DFT results

According to DFT (PBEsol), trigonal Al₃P₂As in P3m1 ((0001)-plane biaxial strain: +2.25%) has a cell volume per atom of 21.9 A^3/atom.
When K3Sb (P63/mmc) is measured, the volume is 42.02 Å³/atom (diffraction). At the MS1 level, K3Sb in P63/mmc shows a cell volume per atom of 44.2 A^3/atom.
According to PET-OMat-S (machine-learned potential), cubic MgRh₂Ga in Fm3̄m has a cell volume per atom of 14.3 A^3/atom.
Experiment gives unstrained AgInO2 (R-3m) a volume of 14.63 Å³/atom (diffraction). According to DFT (LDA), delafossite silver indium oxide in R3̄m (uniaxially strained by +2.4% along [11̄00]) has a cell volume per atom of 14.5 A^3/atom.
According to DFT (r2SCAN), monoclinic TiRh₂ in P2/m has a cell volume per atom of 14.2 A^3/atom.
According to DFT (LDA), Hf5Hg in P4/mmm has a cell volume per atom of 20.5 A^3/atom.
According to DFT (PBEsol), orthorhombic SrCdCu₄O₆ in Pmm2 ((001)-plane biaxial strain: +3.6%) has a cell volume per atom of 12.8 A^3/atom.
At the DFT (r2SCAN) level, trigonal TaTi₂SiC₄ in P3m1 (uniaxially strained by -2.4% along [0001]) shows a cell volume per atom of 12.6 A^3/atom.
In experiments on KAlSiO4 (P63), the volume is 14.32 Å³/atom (diffraction). According to hybrid DFT (HSE06), tetragonal KAlSiO₄ in I4̄ has a cell volume per atom of 15.5 A^3/atom.
According to BEEF-vdW, monoclinic SnCdHgZnS₄ in Pm has a cell volume per atom of 28.5 A^3/atom.
Measurements on Rb2PdHg2Cl8 (C2/m) find a volume of 27.85 Å³/atom (diffraction). According to PET-MAD-S 1.6 (machine-learned potential), Rb2PdHg2Cl8 in C2/m has a cell volume per atom of 28.2 A^3/atom.
According to hybrid DFT (HSE06), La3ScO in Pm-3m has a cell volume per atom of 27.0 A^3/atom.